At the r²SCAN level, lead at the scandium position in GeO6ScTa (P4_2nm) (1/4 substitution) shows an a of 4.680 Å, a cell parameter along the c axis of 9.242 Å, a mean dopant–neighbour distance over the 6 closest atoms of 2.257 Å and a lattice volume change on a per-atom basis of 2.530 %. According to TM, carbon at the nitrogen position (next to 3 Mo and 3 Zr) in MoN2Zr (Pnma) (1/16 substitution) has an average DOS within approximately ±0.4 eV of the Fermi level of 0.282 states/eV per atom. According to r2SCAN+rVV10, tungsten at the indium position in NaCl-type indium(III) phosphide (1/16 substitution) (remark: doubtful: it includes the strain energy of another functional's geometry) has an energy of substitution of 0.78 eV. According to EAM (force field), Ag3Al2NiTi6 (I4mm) has an atomic volume of 17.1 Å3/atom. According to r2SCAN+D3(BJ), As substituting for Te in MgTe (R-3m) (1 in 14) has an energy of substitution of 1.92 eV. According to PBEsol, a Ba2H6Os(111) slab (Fm-3m) (4.6 Å thick film) has a computed energy band gap of 1.68 eV. According to PBEsol, tin at the iron position in Heusler Co2FeGa (1/8 substitution) has an energy of substitution of 0.96 eV. According to r²SCAN, a Fe2Se2Tl(100) slab (I4/mmm) (5.4 Å thick film) has an average DOS within approximately ±0.2 eV of the Fermi level of 0.413 states/eV per atom, a spin polarisation near the Fermi level of -58.39 % and a largest on-site spin moment of 2.987 μ_B. According to r²SCAN, CoNi3Pt3 (Imm2) has an average DOS within approximately ±0.4 eV of the Fermi level of 0.979 states/eV per atom, a spin polarisation near the Fermi level of -63.28 % and a largest on-site spin moment of 2.167 μ_B. At the optB88-vdW level, cadmium at the indium position in D019 InTi3 (1/6 substitution) (remark: doubtful: it includes the strain energy of another functional's geometry) shows an energy of substitution of 0.71 eV. According to r2SCAN+rVV10, a MgNbZn2(110) slab (P4/mmm) (8.3 Å thick film) (remark: doubtful: it includes the strain energy of another functional's geometry) has a surface energy σ of 1.60 J/m2. At the PBEsol level, the (100) surface of Ti2Pt3Zn (C2/m) (8.2 Å film) shows a work function of 4.24 eV. At the HSE06 level, an IO6PbSc(11-20) slab (P312) (8.1 Å thick film) shows a computed energy band gap of 3.29 eV. According to r2SCAN+rVV10, an AgCs2CuO4(010) slab (Amm2) (10.4 Å thick film) has an ionisation energy of 3.70 eV. At the HSE06 level, cadmium tin diphosphide chalcopyrite shows a computed largest energy gap near the Fermi level of 1.169 eV and a computed highest occupied to lowest unoccupied eigenvalue gap of 1.169 eV. Experiment gives CdSnP2 (I-42d) a band gap of 1.17 eV. According to r²SCAN, Cu2Sc2Si3 (P2_1/m) has an average DOS within approximately ±0.4 eV of the Fermi level of 0.270 states/eV per atom. According to LDA, an Ag2InZr(110) slab (P4mm) (9.0 Å thick film) has a work function of 4.09 eV. According to PBEsol+D3(BJ), Mg3S2Se (Cc) has a computed largest energy gap near the Fermi level of 2.915 eV and a computed highest occupied to lowest unoccupied eigenvalue gap of 2.915 eV. At the PBEsol level, an As2AuLaZn(11-20) slab (P3m1) (6.5 Å thick film) shows a computed Eg^dir of 0.567 eV. According to vdW-DF3-opt1, a Cu6GeZn5(001) slab (P2/m) (6.4 Å thick film) (remark: doubtful: it includes the strain energy of another functional's geometry) has a surface energy σ of 1.26 J/m2. At the LDA level, CsHfTe5U (Pmma) (remark: doubtful: it includes the strain energy of another functional's geometry) shows a ΔHf of -0.77 eV/atom. At the r²SCAN level, the (110) surface of Sr2CaBN3 (P4/mmm) (5.2 Å film) shows a CBM depth below vacuum of 1.44 eV. According to EAM (force field), Ti3W4 (Fmm2) has a wavenumber of the lowest-lying optical phonon at the Brillouin zone centre (negative if imaginary) of 25.02 cm^-1. According to HSEsol, a 2D slab of InSb2Se (R3m) (1L) (remark: doubtful) has a work function of 5.55 eV.